Calculated properties

When AgZrO(PO4) in No. 15 is calculated with hybrid DFT (HSE06), the computed energy band gap is 4.7 eV. We ran r2SCAN+rVV10 on KPb2InCl6 in No. 146 and found that its computed energy band gap is 3.1 eV. When B-type gadolinium sesquioxide is calculated with hybrid DFT (HSE06), the computed energy band gap is 5.3 eV. In experiments on it, the optical gap is 5.1 eV (roughly, at an unstated temperature, by electron energy-loss spectroscopy, on a thinned polycrystal). We ran hybrid DFT (HSE06) on C14H15Br2NO in No. 2 and found that its computed energy band gap is 4.8 eV.